Computed values

Pb2Se3 (No. 167), -0.5% (0001) biaxial strain by r²SCAN+rVV10 → lattice constant a 7.272 Å, lattice constant c 19.87 Å, density 7.130 g/cm³, mean distance to the nearest neighbour 2.865 Å, shortest distance from Se to its first shell of neighbours 2.865 Å, longest distance from Se to its first shell of neighbours 2.972 Å
Ge5Si5C4 (R3m), at 2 GPa by r2SCAN → lattice constant a 3.418 Å, lattice constant c 62.25 Å, density 4.362 g/cm³, mean distance to the nearest neighbour 2.030 Å, shortest distance from Ge to its first shell of neighbours 1.972 Å, longest distance from Ge to its first shell of neighbours 2.355 Å
TiCo6Ge6 (P6/mmm), -0.75% uniaxial strain along [0001] by r2SCAN → lattice constant a 4.999 Å, lattice constant c 7.545 Å, density 8.513 g/cm³, mean distance to the nearest neighbour 2.405 Å, shortest distance from Ti to its first shell of neighbours 2.514 Å, longest distance from Ti to its first shell of neighbours 3.129 Å
SrPb2SnTe3S (Pm), -2% uniaxial strain along [100] by HSE06 → lattice constant a 7.751 Å, lattice constant b 4.506 Å, lattice constant c 7.999 Å, density 6.458 g/cm³, mean distance to the nearest neighbour 3.013 Å, shortest distance from S to its first shell of neighbours 2.798 Å
CF4 phase II, 2 GPa by HSE06+D3 → lattice constant a 8.120 Å, lattice constant b 4.051 Å, lattice constant c 7.874 Å, density 2.577 g/cm³, mean distance to the nearest neighbour 1.324 Å, shortest distance from F to its first shell of neighbours 1.323 Å; vs experiment: CF4 (C2/c): a = 8.435, b = 4.32, c = 8.48 Å (diffraction, on the paper's own axes)
antifluorite Mg2Ge (Fm-3m), +1% biaxial strain in the (111) plane by HSE06 → lattice constant a 6.414 Å, density 3.052 g/cm³, mean distance to the nearest neighbour 2.755 Å, shortest distance from Ge to its first shell of neighbours 2.755 Å, longest distance from Ge to its first shell of neighbours 2.785 Å, strain normal to the (111) plane -0.423 %; vs experiment: unstrained Mg2Ge (Fm-3m): a = 6.39 Å, density = 3.086 g/cm³
Fe6Pt5Ni (Immm) by PBEsol → lattice constant a 3.744 Å, lattice constant b 7.418 Å, lattice constant c 11.24 Å, density 14.56 g/cm³, mean distance to the nearest neighbour 2.593 Å, shortest distance from Pt to its first shell of neighbours 2.562 Å
MgHg7S4Se4 (P3m1), -1.2% biaxial strain in the (11-20) plane by r2SCAN → lattice constant a 4.241 Å, lattice constant c 27.58 Å, density 7.146 g/cm³, mean distance to the nearest neighbour 2.582 Å, shortest distance from Se to its first shell of neighbours 2.578 Å, longest distance from Se to its first shell of neighbours 2.687 Å
Ti3Ru (No. 225), 2.5 GPa by r2SCAN → lattice constant a 6.286 Å, density 6.543 g/cm³, mean distance to the nearest neighbour 2.722 Å, shortest distance from Ti to its first shell of neighbours 2.722 Å, longest distance from Ti to its first shell of neighbours 2.722 Å, change in volume -1.524 %
NiAgGa4 (No. 123), -3% [001] uniaxial strain by r2SCAN → lattice constant a 4.061 Å, lattice constant c 6.075 Å, density 7.384 g/cm³, mean distance to the nearest neighbour 2.466 Å, shortest distance from Ni to its first shell of neighbours 2.429 Å, longest distance from Ni to its first shell of neighbours 2.429 Å
Ba2Sc2O5 (No. 55), 6 GPa by r2SCAN → lattice constant a 5.859 Å, lattice constant b 11.58 Å, lattice constant c 3.961 Å, density 5.493 g/cm³, mean distance to the nearest neighbour 2.151 Å
Ir3Al (No. 140), 5 GPa by r2SCAN → lattice constant a 5.218 Å, lattice constant c 8.145 Å, density 18.08 g/cm³, mean distance to the nearest neighbour 2.523 Å, shortest distance from Al to its first shell of neighbours 2.494 Å, longest distance from Al to its first shell of neighbours 2.609 Å
ordered Mg0.5Hg0.5GeP2 (No. 82), -1.2% [001] uniaxial strain by HSE06 → lattice constant a 5.752 Å, lattice constant c 10.64 Å, density 4.660 g/cm³, mean distance to the nearest neighbour 2.381 Å, shortest distance from P to its first shell of neighbours 2.327 Å, longest distance from P to its first shell of neighbours 2.562 Å
Hf3Co6B3Si2Ge (No. 42), -1.5% (001) biaxial strain by r2SCAN → lattice constant a 5.003 Å, lattice constant b 15.01 Å, lattice constant c 9.161 Å, density 10.14 g/cm³, mean distance to the nearest neighbour 2.196 Å, shortest distance from Hf to its first shell of neighbours 2.658 Å
LuBiO4 (No. 14), +1% [001] uniaxial strain by HSE06 → lattice constant a 7.703 Å, lattice constant b 5.376 Å, lattice constant c 7.742 Å, density 9.362 g/cm³, mean distance to the nearest neighbour 2.084 Å, shortest distance from Bi to its first shell of neighbours 2.034 Å
KNiIn4 (No. 51) by PBE → lattice constant a 8.857 Å, lattice constant b 4.107 Å, lattice constant c 8.458 Å